Calculated properties

Hf7TiO16 (P1); r2SCAN meta-GGA; modulus of rigidity (G) 102 GPa; Young's modulus 252 GPa
CdBe4Te5 (No. 5); an optimally tuned hybrid with spin-orbit coupling; calculated E_gap 2.8 eV
AlB2-type VB2 (P6/mmm); r2SCAN meta-GGA; net spin moment 0.0 μ_B/atom
Zr3Co5Si (No. 164); DFT (PBEsol); mean atomic volume 13 Å³ per atom
Cd2Fe(BF4)2F6 (No. 2); HSEsol; mean atomic volume 14 Å³ per atom
Gd2MgZrO6 (No. 146), (11-20) surface; r2SCAN meta-GGA (remark: about 0.4 eV less on a face of like energy); electron affinity E_ea calculated with a semilocal XC functional 1.68 eV; semilocal ionisation potential IP = E_vac − E_V 6.52 eV
BaCN2 (No. 140), B atom occupying a C lattice site; the study of a defect (r2SCAN, against HSE06's band edges, with one trapped carrier's self-interaction removed); mid-gap defect formation energy in the most favourable chemical-potential limit 1.37 eV
Mn2CoAu (No. 129); r2SCAN meta-GGA; formation energy per atom -0.2 eV per atom
NaLi3TiTeSe3 (No. 19), (100) surface; r2SCAN+rVV10; ionization potential (IP) 5.7 eV
PbSc2Te4 (No. 166); the study of doping limits (r2SCAN+rVV10, against HSE06's band edges); lowest Fermi level attainable by p-type doping, referenced to the VBM -0.22 eV; CBM energy minus n-type Fermi-level pinning energy 0.94 eV
GeBi4Br2 (R-3m); r2SCAN+D4; calculated smallest direct gap 0.56 eV
beta-TeO3; r2SCAN+rVV10; mass density 6.45 g/cm3; decomposition energy ΔE_d (compound minus competing phases) -79 meV per atom; energy of cohesion 3.77 eV per atom; vs lab value: density 5.08 g/cm³ (288 to 298 K)
Ba4CuNiTi2O12 (No. 12); r2SCAN meta-GGA; highest magnetic moment on any atom 0.41 μB; magnetization 0.00 T; energy by which FM order is favored over the best competing order -1 meV per magnetic atom
Ag2PbAl2Sn3S8 (No. 4); r2SCAN+rVV10; net spin moment 0.0 μ_B/atom
Mg2BeB5 (No. 166); r2SCAN meta-GGA; net spin moment 0.0 μ_B/atom
Ce5Sn4 (No. 193); r2SCAN meta-GGA; net spin moment 0.7 μ_B/atom
KAgMgSnO4 (No. 14), Pd atom occupying an Ag lattice site; the study of a defect (r2SCAN+rVV10, along one configuration coordinate); room-temperature spectral width of the acceptor emission 0.37 eV; defect electron-phonon coupling strength (Huang-Rhys S) 4.0
Tl3Ga5O12 (No. 4); r2SCAN meta-GGA; formation energy per atom -1.6 eV per atom
CaVO2 (No. 141), neutral vacancy on the vanadium sublattice; r2SCAN+U; change in total cell magnetization due to one vacancy 5 μB
AcI3 (No. 63), (011) surface; r2SCAN+rVV10 (remark: perhaps lowered by a distortion); surface energy per unit area 0.2 J/m2
Hg2SnGeAs4 (No. 82); r2SCAN+rVV10; calculated E_gap 0.0 eV
CrAsO4 (No. 74); HSE06 hybrid DFT; mean atomic volume 13 Å³ per atom
RhIrIn6 (No. 65); r2SCAN meta-GGA; mass density 9.14 g/cm3; decomposition energy ΔE_d (compound minus competing phases) 0 meV per atom; energy of cohesion 3.70 eV per atom; N(E_F) 0.20 per eV per atom
CrTaMo2O10 (P4/n); r2SCAN+U; overpotential for water oxidation to O₂ 0.24 V; ΔG(OH* → O*) 1.30 eV; free energy of adsorption ΔG_ads of OH 1.47 eV
LiWMoAl2B2 (No. 63); r2SCAN meta-GGA; net spin moment 0.0 μ_B/atom
Zr3O (No. 185), spin-restricted; r2SCAN meta-GGA; mean atomic volume 18 Å³ per atom; vs lab value: Zr3O (R-3c): volume 17.83 Å³/atom (diffraction)
Cu3Ag (No. 129); r2SCAN meta-GGA; mass density 9.59 g/cm3; decomposition energy ΔE_d (compound minus competing phases) 57 meV per atom; energy of cohesion 3.58 eV per atom; N(E_F) 0.29 per eV per atom
Co2Pt3O8 (No. 166); r2SCAN+U; modulus of rigidity (G) 49 GPa; Young's modulus 133 GPa
Y24UMo3O48 (No. 148); r2SCAN meta-GGA; modulus of rigidity (G) 69 GPa; Young's modulus 180 GPa
Ti2V2GaAlC2 (No. 187), neutral vacancy on the C sublattice; r2SCAN meta-GGA; change in total cell magnetization due to one vacancy 1.9 μB
Sr3Sc2Si3O12 (Ia-3d); HSE06 hybrid DFT; formation energy per atom -3.3 eV per atom
CuGe10SbTe12 (No. 164); r2SCAN+D4; net spin moment 0.0 μ_B/atom